As2Li3Sc in No. 164, fixed Li3GdAs2 cell
functional: HSE
computed Eg: 0.53 eV

Al2AsIn3Sb4 in No. 160
functional: r²SCAN
lowest ω_opt(Γ) (< 0 if imaginary): 29.11 cm-1

HgMg3S2Se2 in No. 160
functional: r²SCAN+D3(BJ)
atomic volume: 24.9 Å³ per atom

AlGaN2 in No. 115
functional: GGA-PBEsol
atomic volume: 10.9 Å³ per atom

InLiSe3Zn in No. 1
functional: PET-OMAD-S (machine-learned potential)
atomic volume: 24.6 Å³ per atom

Br4LiRu in No. 82
functional: AM05
remark: doubtful
effective mass of electrons: 3.53 m_0

AsCu3KPRb2 in No. 160
functional: DFT-LDA
atomic volume: 23.7 Å³ per atom

Ba2HgS2Br2 in C2/m
functional: GGA-PBEsol
total (electronic + ionic) dielectric constant: 7.3

AuCuGa4La6 in No. 139
functional: HSE
formation enthalpy: -0.57 eV atom⁻¹

BaS4W in No. 88
functional: PET-MAD-S 1.6 (machine-learned potential)
lowest ω_opt(Γ) (< 0 if imaginary): 27.76 cm-1

In4S2SeTe3 in No. 1, +1% equibiaxial strain in (010)
functional: GGA-PBEsol
atomic volume: 31.4 Å³ per atom

IrSiSr in No. 129
functional: HSE12s
lowest ω_opt(Γ) (< 0 if imaginary): 96.93 cm-1

γ-CuTi-type AgTi, [100], [001] shear strain component = +2.4%
functional: MACE-MPA-0 (machine-learned potential)
lowest ω_opt(Γ) (< 0 if imaginary): 83.41 cm-1

Nb2S4SeTe3W2 in No. 6
functional: LAK
density of states N(E) averaged over approximately EF ± 0.4 eV: 0.385 states/eV per atom

sodium gallium hydride in No. 216
functional: GAM
atomic volume: 15.0 Å³ per atom
lab value: NaGaH4 (Cmcm): volume 13.32 Å³/atom (diffraction)

C2SeTeZr4 in No. 187
functional: N12
computed Eg: 0.00 eV

Ag4Br5Fr in No. 71
functional: HSE
computed direct band gap: 2.028 eV
harmonic average of the effective mass of holes over crystal directions: 0.647 m_0

Sc2SbAsO6 in R3m, -0.8% biaxial strain in the (10-10) plane
functional: r²SCAN-L
computed direct band gap: 4.066 eV

Al4BaO9Sr2 in No. 166
functional: DFT-LDA
computed Eg: 3.51 eV

O6PbRuTe in No. 149, external pressure of 2.5 GPa
functional: PBEsol+DMFT
highest long-lived on-site d-electron moment in the paramagnetic (PM) phase: 1.673 Bohr magnetons
largest instantaneous d-electron local moment: 2.043 Bohr magnetons

Na2Pt2P2S7O in Cm
functional: GGA-PBEsol
formation enthalpy: -0.70 eV atom⁻¹

GeMo4Si in No. 97
functional: DFT-LDA
density of states N(E) averaged over approximately EF ± 0.4 eV: 0.776 states/eV per atom

B2Ga2InP5 in No. 160, external pressure of 1.5 GPa
functional: HSE
computed Eg: 0.86 eV

orthorhombic Cu2GeSe3 in Imm2, +0.5% biaxial strain in the (001) plane
functional: r²SCAN
atomic volume: 21.7 Å³ per atom
lab value: unstrained Cu2GeSe3 (Cc): volume 21.48 Å³/atom (293 K, diffraction)

tin monosulfide in No. 36, external pressure of 1 GPa
functional: r²SCAN+rVV10
computed direct band gap: 1.190 eV
lab value: SnS (α, orthorhombic) at ambient pressure: smallest direct gap 1.3 eV

Ag2ZnSnS4 in I-42m
functional: r²SCAN
lowest ω_opt(Γ) (< 0 if imaginary): 44.23 cm-1

Ba2LaS3 in P-3m1, on the lattice of Ca2LaS3
functional: r²SCAN+SOC
density of states N(E) averaged over approximately EF ± 0.2 eV: 0.249 states/eV per atom

Au3Sn in Pmmn
functional: PET-OMAD-S (machine-learned potential)
remark: without LO-TO splitting
maximum zone-center phonon frequency (no LO-TO splitting): 143 cm-1

CaO3Sr2 in No. 164, +0.5% equibiaxial strain in (0001)
functional: r²SCAN
computed direct band gap: 3.996 eV

Bi2Ge2Se5Te in No. 8
functional: MACE-MPA-0+D3(BJ) (machine-learned potential)
formation enthalpy: -0.32 eV atom⁻¹

BrF3PdRbTl in No. 6, +1% equibiaxial strain in (001)
functional: r²SCAN
atomic volume: 22.6 Å³ per atom

BaAgZnAs2 in I-4m2
functional: GGA-PBEsol
bulk elastic modulus: 60 GPa